Calculated properties

At the DFT (r2SCAN) level, Sr₂MgIrO₆ (space group I4/m, no. 87) shows a spin polarisation of the current along its most favourable direction of 0.0 %, a maximal altermagnetic spin-splitting energy of 0.00 eV, an avg. altermagnetic splitting ΔE_avg of 0.000 eV and an altermagnetic (AM) stabilisation energy ΔE = min(E_non-AM) − min(E_AM) of -2.4 meV per magnetic atom.

As measured, CeNi5 (P6/mmm) has a formation enthalpy of -168 kJ/mol (by direct synthesis calorimetry). According to DFT (r2SCAN), CeNi₅ (space group P6/mmm, no. 191) has a formation energy per atom of -0.30 eV/atom.

At the DFT (r2SCAN) level, V3AsCl3 (space group R-3m) shows a calculated bandgap of 0.91 eV.

At the r2SCAN+rVV10 level, MgTlBi (space group Cmcm) shows a formation energy per atom of -0.19 eV/atom.

At the DFT-PBE level, MgNi2Sb (space group Fm-3m) shows a bulk elastic modulus of 109 GPa.

Experimentally, FeOF (tetragonal, P42/mnm) has an ordered moment of 4.8 μB (for Fe, neutron diffraction). According to r2SCAN+U, iron(III) oxyfluoride (space group Cm, no. 8) has a maximum magnetic moment on an individual atom of 3.86 μ_B, a μ_0M of 0.00 T and an energy by which FM order is favored over the best competing order of -234 meV per magnetic atom.

According to r2SCAN+U, Al₇CrO₁₀(OH)₄ (space group P1, no. 1) has a G of 147 GPa and a Young modulus of 357 GPa.

At the DFT (r2SCAN) level, Mn₂ZnGe (space group P4/mmm, no. 123) shows a calculated bandgap of 0.00 eV.

According to r2SCAN+U, sodium hexafluoronickelate(III) (space group P2₁/m, no. 11) has an energy by which FM order is favored over the best competing order of -34 meV per magnetic atom.

According to hybrid DFT (HSE06), RhSbSe (space group Pmn2₁, no. 31) has a calculated direct gap E_g^dir of 1.26 eV.

According to DFT (r2SCAN), HfIrPt₂ (space group R3̄m, no. 166) has a density of 19.98 g/cc, a formation energy ΔE_cp relative to the most competing phases of 46 meV atom⁻¹, a cohesive energy per atom of 7.21 eV/atom and a density of states at the Fermi level of 0.59 per eV per atom.

Measurements on AlO(OH) (γ, boehmite, Cmcm) find a formation enthalpy of -236.09 kcal/mol, or -2.5595 eV/atom (298 K). According to optB86b-vdW, AlO(OH) (space group R3m) has a formation energy per atom of -2.42 eV/atom.